With PET-MAD-S 1.6 (machine-learned potential), we obtain for Y₃Au₂Ag (space group P4/mmm) an average volume per atom of 23 Å3/atom.
With r2SCAN, we obtain for YScN₂ (space group R3m) an average volume per atom of 13 Å3/atom.
Calculations on aluminium niobate (space group I4̄m2) ((001) plane strained biaxially by -2%) with PET-OMat-S (machine-learned potential) yield an average volume per atom of 12 Å3/atom.
With HSE06, we obtain for BaPd₂P₄ (space group I4/mmm) an average volume per atom of 20 Å3/atom.
With PBEsol, we obtain for ordered Sc₀.₂₅In₀.₂₅Al₀.₅N (space group P4̄m2) ((100) plane strained biaxially by +2.4%) an average volume per atom of 13 Å3/atom.
Calculations on Ta2TiMoP4 (space group P3m1) with PBEsol yield an average volume per atom of 15 Å3/atom.
With LDA, we obtain for dilithium peroxide (space group P4₂/mnm) (at a pressure of 20 GPa) an average volume per atom of 7 Å3/atom. Experiment gives LiO (P63/mmc) at ambient pressure a volume of 8.47 Å³/atom (diffraction).
With optB88-vdW, we obtain for In₃BN₃P (space group P3m1) ((112̄0) plane strained biaxially by +1%) an average volume per atom of 16 Å3/atom.
With r2SCAN, we obtain for ZnGeN2 (space group R-3m) an average volume per atom of 10 Å3/atom. As measured, ZnGeN2 (Pna21) has a volume of 11.40 Å³/atom (diffraction).
Calculations on Ra2Mg4Se5S (space group C2) with HSE06 yield an average volume per atom of 27 Å3/atom.
Calculations on KLi₂Sb (space group R3̄m) with PBEsol yield an average volume per atom of 27 Å3/atom.
Calculations on GePb₂SiC₃Sn (space group P1) with PET-OMat-S (machine-learned potential) yield an average volume per atom of 19 Å3/atom.
Calculations on YZrIr2Al (space group I-4m2) (+1.2% uniaxial strain along [001]) with r2SCAN yield an average volume per atom of 20 Å3/atom.
With N12, we obtain for SrZnGa (space group Imm2) an average volume per atom of 23 Å3/atom.
With r2SCAN+D3(BJ), we obtain for MgTiTeO₆ (space group P312) an average volume per atom of 11 Å3/atom.
Calculations on Sn₆SiO₈ (space group F4̄3m) with MACE-MPA-0+D3(BJ) (machine-learned potential) yield an average volume per atom of 18 Å3/atom. As measured, Sn6SiO8 (P63mc) has a volume of 18.77 Å³/atom (diffraction).
Calculations on MgBeGe2P4 (space group I-4) (+2% biaxial strain in the (110) plane) with r2SCAN yield an average volume per atom of 20 Å3/atom.
Calculations on CdMgZnTe₃ (space group Cc) with r2SCAN yield an average volume per atom of 32 Å3/atom.
With r2SCAN+SOC, we obtain for ordered FrCl₀.₂₅Br₀.₇₅ (space group Pm3̄m) an average volume per atom of 50 Å3/atom.
With r2SCAN+D3(BJ), we obtain for NH₄At (space group Imm2) an average volume per atom of 17 Å3/atom.
Calculations on La3Au3SbAs2H3 (space group R3) with r2SCAN yield an average volume per atom of 20 Å3/atom.
With BLYP, we obtain for ordered Sr₀.₅Ca₀.₅Br (space group R3̄m) (+3% uniaxial strain parallel to [11̄00]) an average volume per atom of 42 Å3/atom.
Calculations on Rb₂TiCl₄Br₂ (space group I4/mmm) ((001) plane strained biaxially by +0.8%) with HSE06 yield an average volume per atom of 31 Å3/atom.
With HSE06, we obtain for ordered Hg₀.₆Zn₀.₄S₀.₂Te₀.₈ (space group Cm) an average volume per atom of 31 Å3/atom.
Calculations on ZrCuSiP (space group P4/nmm) with PET-OMAD-S (machine-learned potential) yield an average volume per atom of 15 Å3/atom.
With LDA, we obtain for Ni₅SnSb (space group P4/mmm) an average volume per atom of 13 Å3/atom.
With HSE06, we obtain for ordered YSn₀.₇₅Ge₀.₂₅ (space group Cm) an average volume per atom of 26 Å3/atom.
With LDA, we obtain for Ba₃SrNb₂O₉ (space group P3̄m1) an average volume per atom of 15 Å3/atom. In the lab, Ba3SrNb2O9 (P63/mmc) shows a volume of 16.33 Å³/atom (diffraction).
With MACE-MPA-0 (machine-learned potential), we obtain for Fe₃Pb (space group P6₃/mmc) an average volume per atom of 16 Å3/atom.
With PET-MAD-S 1.6 (machine-learned potential), we obtain for RhCu₃ (space group Pmm2) an average volume per atom of 12 Å3/atom.
Calculations on chromium tetraboride (space group Immm) ((001) plane strained biaxially by +1.6%) with vdW-DF3-opt1 yield an average volume per atom of 8 Å3/atom. In the lab, unstrained CrB4 (Immm) shows a volume of 7.45 Å³/atom (diffraction).
Calculations on tantalum(II) oxide (space group R3̄m) with TPSS yield an average volume per atom of 11 Å3/atom. In experiments on TaO (Fm-3m), the volume is 10.50 Å³/atom (diffraction).